Simulation summary

- Ga2NCl (Pmn2_1, orthorhombic): DFT (LDA) theoretical smallest valence-to-conduction band gap at the same k-point 1.817 eV
- orthorhombic antimony(III) oxide (Pccn, orthorhombic), -0.5% (010) biaxial strain: MACE-MPA-0 (machine-learned potential) cell volume per atom 18.7 A^3/atom; vs experiment: unstrained Sb2O3 (Pccn): volume 16.50 Å³/atom (diffraction)